First-principles data

Formula; Symmetry; System; Method; Remark; Maximum zone-center phonon frequency (no LO-TO splitting) [cm⁻¹]; observed
rhombohedral GaP; No. 166; -; PBEsol; without LO-TO splitting; 459; GaP (zinc blende, F-43m): highest zone-centre phonon 367.3 cm⁻¹ (300 K, Raman scattering)
SnSiS2Se2; P2/m; on the lattice of SnGeS2Se2; PBE+D3(BJ); without LO-TO splitting; 410; -
L12 MnPt3; Pm-3m; at 6 GPa; SevenNet-l3i5 (machine-learned potential); without LO-TO splitting; 210; -
tetragonal Ga2PdPt; No. 123; -; PBEsol; without LO-TO splitting; 202; -
trigonal CdO4Zn3; No. 156; -; PET-OMat-S (machine-learned potential); without LO-TO splitting; 542; -
hexagonal BGaN2; No. 187; -; LDA; without LO-TO splitting; 1075; -
trigonal GaP3Sb2; No. 156; -; PBEsol; "doubtful: it relaxed to a cell whose proportions differ from the given one's by over 8%; without LO-TO splitting"; 382; -
wurtzite BeS; -; P = 10 GPa; PBEsol; without LO-TO splitting; 676; -
orthorhombic Cs2FeMnS4; No. 44; -; PET-OMat-S (machine-learned potential); "not the ground state; without LO-TO splitting"; 408; -
SnSi3; P-4m2; +1.5% uniaxial strain along [110]; PBE; without LO-TO splitting; 437; -
orthorhombic NbSi4Ti2Zr; No. 47; -; PET-OMat-S (machine-learned potential); without LO-TO splitting; 385; -
rhombohedral HgNa4Sb2; No. 166; -; r2SCAN; without LO-TO splitting; 189; -
tetragonal RuSn2; No. 136; -; PET-MAD-S 1.6+D3(BJ) (machine-learned potential); without LO-TO splitting; 262; -
tetragonal As2SiZn; No. 122; using the CdSiAs2 cell parameters; LDA; without LO-TO splitting; 355; -
monoclinic AsSSe2Tl3; No. 8; -; PBE; without LO-TO splitting; 326; -
Mg3ZnO4; C2/m; -; MACE-MPA-0 (machine-learned potential); without LO-TO splitting; 524; -
tetragonal CuIn3; No. 123; using the AgIn3 cell parameters; PBE; without LO-TO splitting; 107; -
tetragonal CoPt2Si6; No. 139; -; PET-OMat-S (machine-learned potential); without LO-TO splitting; 399; -
LiMg; P-6m2; -1.5% biaxial strain in the (10-10) plane; CHGNet 0.3.0 (machine-learned potential); without LO-TO splitting; 295; -
L10 AuCu; P4/mmm; +1% biaxial strain in the (001) plane; r2SCAN; without LO-TO splitting; 191; -
GaAlPSb; P3m1; -; MACE-MPA-0 (machine-learned potential); without LO-TO splitting; 407; -
LiBaF3; Pm-3m; +1.5% shear strain between [110] and [001]; optB88-vdW; without LO-TO splitting; 374; -
cubic AlMn; No. 221; -; PBE; without LO-TO splitting; 335; -
Cl2Co; -; sheet, uniaxial strain of -1.5% parallel to the shortest primitive vector; PW91; without LO-TO splitting; 256; -